{"compound": "NaBi5Ta4O18", "space_group": "Cm", "method": "DFT-r2SCAN", "calculated E_gap [eV]": 3.42}
{"compound": "CdCrO4", "space_group": "Cmcm", "method": "DFT-HSE06", "calculated E_gap [eV]": 3.50}
{"compound": "CoNiSi", "space_group": "Pnma", "method": "DFT-r2SCAN", "calculated E_gap [eV]": 0.00}
{"compound": "Zn2SiO4-IV", "method": "DFT-HSE06", "calculated E_gap [eV]": 4.65, "measured": "Zn2SiO4 (willemite, R-3): band gap 5.4 eV"}
{"compound": "monoclinic In2Ge2O7", "method": "DFT-HSE06", "calculated E_gap [eV]": 3.86, "measured": "band gap 4.43 eV"}
{"compound": "Na2ZrSe3", "space_group": "C2/m", "method": "DD-RSH-CAM with spin-orbit coupling", "calculated E_gap [eV]": 2.40}
{"compound": "beta-Er2Si2O7", "method": "DFT-HSE06", "remark": "4f levels left out", "calculated E_gap [eV]": 6.59}
{"compound": "TlNbTeO6", "space_group": "Ima2", "method": "DFT-HSE06", "calculated E_gap [eV]": 4.14}
{"compound": "FeAs4", "space_group": "C2221", "method": "DFT-HSE06", "calculated E_gap [eV]": 1.49}
{"compound": "Na2AgSb", "space_group": "Cmcm", "method": "DFT-HSE06", "calculated E_gap [eV]": 1.08}
{"compound": "Nd3GaO6", "space_group": "Cmc21", "method": "DFT-HSE06", "remark": "4f levels left out", "calculated E_gap [eV]": 5.32}
{"compound": "Bi3ScS6", "space_group": "P21/m", "method": "DFT-HSE06", "calculated E_gap [eV]": 1.71}
{"compound": "SrCa(O2)2", "space_group": "P4/mmm", "method": "DFT-HSE06", "calculated E_gap [eV]": 4.77}
{"compound": "Bi3InTa4O16", "space_group": "P1", "method": "G0W0 with spin-orbit coupling", "calculated E_gap [eV]": 4.26}
{"compound": "ZrBe2", "space_group": "P6/mmm", "method": "DFT-r2SCAN", "calculated E_gap [eV]": 0.00}
{"compound": "K3Tl3Bi2", "space_group": "Cmcm", "method": "DFT-r2SCAN", "calculated E_gap [eV]": 0.22}
{"compound": "Sr3AsP2", "space_group": "P-62m", "method": "DFT-HSE06", "calculated E_gap [eV]": 1.06}
{"compound": "ilmenite NaNbO3", "method": "DD-RSH-CAM with spin-orbit coupling", "calculated E_gap [eV]": 7.31, "measured": "NaNbO3 (perovskite, Pbcm): band gap 3.3 eV"}
{"compound": "D023-ZrGa3", "method": "vdW-DF-cx", "calculated E_gap [eV]": 0.00}
{"compound": "Hf3ZrO8", "space_group": "P1", "method": "an optimally tuned hybrid with spin-orbit coupling", "calculated E_gap [eV]": 6.37}
{"compound": "NaCuSe2", "space_group": "P21/c", "method": "r2SCANh", "calculated E_gap [eV]": 1.04}
{"compound": "CaCd3Se4", "space_group": "I-42m", "method": "DFT-HSE06", "calculated E_gap [eV]": 2.20}
{"compound": "Hg4ZnTe5", "space_group": "R3m", "method": "DFT-HSE06", "remark": "without spin-orbit coupling", "calculated E_gap [eV]": 0.23}
{"compound": "CdAs2", "space_group": "I4122", "method": "TASK", "calculated E_gap [eV]": 0.99, "measured": "band gap 1.0 eV (tetragonal)"}
{"compound": "LiZn2InS4", "space_group": "I-42m", "method": "DFT-HSE06", "calculated E_gap [eV]": 3.27}
{"compound": "YBiO4", "space_group": "P2/c", "method": "DFT-HSE06", "calculated E_gap [eV]": 2.16}
{"compound": "wurtzite-derived Zn3WN4", "method": "DFT-HSE06", "calculated E_gap [eV]": 3.83, "measured": "band gap 4.0 eV (powder, diffuse reflectance)"}
{"compound": "Na6TeO6", "space_group": "R-3", "method": "DD-r2SCANH with spin-orbit coupling", "calculated E_gap [eV]": 5.70}
{"compound": "CdZn3O4", "space_group": "P-43m", "method": "DFT-HSE06", "calculated E_gap [eV]": 1.92, "measured": "CdZn3O4 (alloy, P63mc): band gap 2.46 eV (film, near-band-edge luminescence)"}
{"compound": "Ca5(PO4)3F", "space_group": "P63/m", "method": "DD-RSH-CAM", "calculated E_gap [eV]": 9.86}
{"compound": "luzonite Ga3AlAs4", "space_group": "P-43m", "method": "DFT-r2SCAN", "calculated E_gap [eV]": 1.30, "measured": "Ga0.75Al0.25As (alloy, F-43m): band gap 1.81 eV (film, 300 K, direct, reflectivity)"}
{"compound": "Ca2MgWO6", "space_group": "P21/c", "method": "DFT-HSE06", "calculated E_gap [eV]": 4.89}